DFT results

## orthorhombic Cl1 S1 Sc1 (No. 59)
vdW-DF3-opt2 results
E_form: -2.18 eV atom⁻¹

## monoclinic As9 Cs5 Cu15 O40 Rb10 Sb1 (No. 8)
DFT-r2SCAN results
E_form: -1.38 eV atom⁻¹

## orthorhombic Bi1 Mn3 (No. 59)
DFT-r2SCAN results
E_form: 0.06 eV atom⁻¹

## Gd2TaSnC2 (P63/mmc)
DFT-r2SCAN results
E_form: -0.61 eV atom⁻¹

## trigonal Nb9 Pd1 S16 (No. 164)
DFT-r2SCAN results
E_form: -1.25 eV atom⁻¹

## scheelite-type ThGeO4
DFT-r2SCAN results
E_form: -3.01 eV atom⁻¹

## orthorhombic Ge1 K1 S3 Se1 Tb1 (No. 19)
DFT-PBEsol results
E_form: -1.25 eV atom⁻¹

## Ni3Cu2 (C2/m)
DFT-PBEsol results
E_form: 0.01 eV atom⁻¹

## LaTi3Ta3N10 (Amm2)
DFT-r2SCAN results
E_form: -1.44 eV atom⁻¹

## Ni3Ge2Sb (Cmcm)
DFT-r2SCAN results
E_form: -0.23 eV atom⁻¹

## tetragonal Al1 Ge1 Nd1 O6 Sr1 (No. 85)
DFT-r2SCAN results
E_form: -3.03 eV atom⁻¹

## tetragonal Ba26 N1 O26 Tm1 (No. 107)
r2SCAN0 results
E_form: -2.70 eV atom⁻¹

## monoclinic In2 Mg1 P4 Si1 (No. 7)
r2SCAN+rVV10 results
E_form: -0.42 eV atom⁻¹

## Ag16BiAl7B8Se32 (P-4)
r2SCANh results
E_form: -0.42 eV atom⁻¹

## hexagonal Nb6 P3 Rb2 S6 (No. 189)
DFT-r2SCAN results
E_form: -1.30 eV atom⁻¹

## ZnAu2O4 (Fddd)
DFT-r2SCAN results
E_form: -0.50 eV atom⁻¹

## EuGe2-type BaSi2
r2SCAN+rVV10 results
E_form: -0.46 eV atom⁻¹
experimental value: BaSi2 (Pnma): formation enthalpy -140 kJ/mol (powder, Knudsen effusion vapour pressures)

## rhombohedral Si1 Ti5 (No. 155)
DFT-r2SCAN results
E_form: -0.30 eV atom⁻¹

## monoclinic Au1 Cr1 Te4 (No. 14)
DFT-r2SCAN results
E_form: -0.17 eV atom⁻¹

## trigonal Hg1 P3 Si21 Zn3 (No. 162)
r2SCAN+rVV10 results
E_form: -0.04 eV atom⁻¹

## orthorhombic Cu2 Si1 (No. 71)
DFT-r2SCAN results
E_form: 0.03 eV atom⁻¹

## monoclinic Cd1 F23 Mg8 Na7 O1 (No. 6)
r2SCAN+rVV10 results
E_form: -3.46 eV atom⁻¹

## CoSeS (P213)
DFT-r2SCAN results
E_form: -0.38 eV atom⁻¹

## orthorhombic As5 Mg2 Sn2 Tl1 (No. 20)
r2SCAN+rVV10 results
E_form: -0.27 eV atom⁻¹

## ThTe2 (P-62m)
r2SCAN+rVV10 results
E_form: -1.43 eV atom⁻¹

## monoclinic B1 Ir3 Y1 (No. 7)
DFT-r2SCAN results
E_form: -0.72 eV atom⁻¹

## rhombohedral Cd12 In1 N1 Te15 Zn3 (No. 160)
HSEsol results
E_form: -0.46 eV atom⁻¹

## triclinic Cd1 Ge6 Hg1 In6 O28 Sb2 (No. 1)
DFT-r2SCAN results
E_form: -1.71 eV atom⁻¹

## tetragonal Cu1 Hg4 Zr5 (No. 85)
DFT-r2SCAN results
E_form: -0.11 eV atom⁻¹

## rhombohedral K1 N1 O2 Zr2 (No. 166)
DFT-r2SCAN results
E_form: -2.41 eV atom⁻¹

## tetragonal Al2 Ru3 Te1 (No. 129)
DFT-r2SCAN results
E_form: -0.38 eV atom⁻¹

## orthorhombic Ge1 La1 Si4 Th2 (No. 38)
DFT-HSE06 results
E_form: -0.72 eV atom⁻¹